orthorhombic LaHfNO2 in No. 51, at p = 7.5 GPa; HSE06@PBE; computed electronic band gap 2.51 eV; vs measured: LaHfNO2 (Pnma) at ambient pressure: band gap = 3.35 eV
monoclinic SbInO3 in No. 8; HSE; computed electronic band gap 4.12 eV
tetragonal GeSiO4 in No. 109, +3% biaxial strain in (001), no Poisson relaxation; QSGW; computed electronic band gap 6.45 eV
monoclinic Cu2MnSiS3Se in No. 8; rSCAN; computed electronic band gap 1.22 eV
Sn2PtSe5S in Cm; HSE06+D3(BJ); computed electronic band gap 1.20 eV
Bi2Se3 in P21/m; PBEsol0; computed electronic band gap 1.99 eV; vs measured: Bi2Se3 (phase not stated): band gap = 0.3 eV (bulk, approximate)
cubic Nb6GeSb in No. 200; HSE; computed electronic band gap 0.00 eV
monoclinic FeNb2S6 in No. 8, [010] axis strained by +1.6%, remaining dimensions unchanged; HSE06+D3; computed electronic band gap 1.88 eV
rhombohedral SrLi6F8 in No. 148; HSE; computed electronic band gap 9.83 eV
trigonal In4NPBi2 in No. 156, at p = 8 GPa; WC; computed electronic band gap 0.00 eV
rhombohedral Pb7S5Se2 in No. 166; HSE; computed electronic band gap 0.83 eV
BeCd5Te6 in P3m1, +1.2% biaxial strain in the (11-20) plane; TPSS; computed electronic band gap 0.92 eV
rhombohedral Cd6S5Se in No. 160, at p = 2 GPa; TASK; computed electronic band gap 2.31 eV
trigonal Zn3Se2Te in No. 156; HSEsol; computed electronic band gap 1.33 eV
cubic Sr2UNiO6 in No. 225; HSE12s; computed electronic band gap 3.78 eV
rhombohedral In2S2Se in No. 166; r2SCAN+D3(BJ); computed electronic band gap 0.68 eV
tetragonal Ni5In2Sn in No. 139; DFT-LDA; computed electronic band gap 0.00 eV
triclinic CoNiAl12 in No. 2, [001] axis strained by +2.4%, remaining dimensions unchanged; GAM; computed electronic band gap 0.00 eV
orthorhombic TaAsS in No. 71; r2SCAN+SOC; computed electronic band gap 0.00 eV
monoclinic BaGeAs2O8 in No. 12; HSE12; computed electronic band gap 5.54 eV
trigonal Pb5ZnS3Te3 in No. 156, constrained to the Pb5CdS3Te3 lattice; GW (G0W0@r2SCAN); computed electronic band gap 1.02 eV
SbNiF6 in R-3, at 1.5 GPa; LDA (VWN); computed electronic band gap 0.00 eV
cubic V3Si; LAK; computed electronic band gap 0.00 eV; vs measured: band gap = 0 eV (a metal, no gap)
orthorhombic BaCaTi2O6 in No. 25, (100) plane strained biaxially by -1.2%; GW (G0W0@r2SCAN); computed electronic band gap 3.80 eV
monoclinic Zn4HgS2Te3 in No. 8; LAK; computed electronic band gap 1.26 eV
NiAs-type NbS in P63/mmc, +3% uniaxial strain along [1-100]; GGA-PBEsol; computed electronic band gap 0.00 eV
InSbF6 in C2/m, -3% uniaxial strain along [100]; DFT-LDA; computed electronic band gap 2.72 eV
tetragonal Au2InBi in No. 123, uniaxial [100] strain of -2.25%; LAK; computed electronic band gap 0.00 eV
monoclinic CH5NO2 in No. 7; DD-RSH-CAM; computed electronic band gap 10.24 eV
hexagonal CaNiSi2 in No. 194, uniaxial [0001] strain of +1%; GGA-PBEsol; computed electronic band gap 0.00 eV
C16H6S6 in C2/c, at 3 GPa; EV93; computed electronic band gap 1.30 eV
cubic Mn6FeInO2 in No. 225, -3.6% biaxial strain in (001), no Poisson relaxation; HSE; computed electronic band gap 0.00 eV